Benchmark for Pu2C3 (I-43d)

Density: calculated: r²SCAN 12.2 g/cm³ | expt.: 12.7 g/cm³ (body-centred cubic); 12.73 g/cm³ (X-ray)
Formation energy: calculated: r²SCAN -0.281 eV/atom | expt.: -149.4 kJ/mol, or -0.30968 eV/atom (formation enthalpy, 298 K)
Volume: calculated: r²SCAN 14.24 Å³/atom | expt.: 13.43 Å³/atom (diffraction); 13.46 Å³/atom (diffraction)
Band gap: calculated: r²SCAN 0.00 eV | expt.: 0 eV (a metal, no gap)
Cohesive energy: calculated: r²SCAN 6.15 eV/atom | expt.: 6.15 eV per atom (cubic, atomization energy from thermochemical data at 298 K)